Simulation summary

PBEsol gives orthorhombic SbGaO₃ (Pnma) a volume of 11.3 Å3/atom.
PBEsol predicts that L21 Co₂MnGe ((001) plane strained biaxially by -1.6%) has a volume of 11.2 Å3/atom.
r2SCAN gives Sc2PdRh (P4/mmm) a volume of 17.3 Å3/atom.
Measurements on Pb2YSbO6 (C2/c) find a volume of 14.33 Å³/atom (300 K, diffraction). r2SCAN predicts that Pb2YSbO6 (Fm-3m) has a volume of 14.5 Å3/atom.
PBEsol predicts that tetragonal Al₇Ni₃Pt₂Co₂ (P4/mmm) has a volume of 12.3 Å3/atom.
HSE12 gives orthorhombic Mo₅AlTi (Fmm2) (P = 1.5 GPa) a volume of 15.3 Å3/atom.
PET-OMat-S (machine-learned potential) gives cubic VCsI₆ (F4̄3m) a volume of 48.1 Å3/atom.
As measured, Pd3GdB (Pm-3m) has a volume of 14.25 Å³/atom (diffraction). HSE06 gives cubic Pd₃GdB (Pm3̄m) a volume of 16.0 Å3/atom.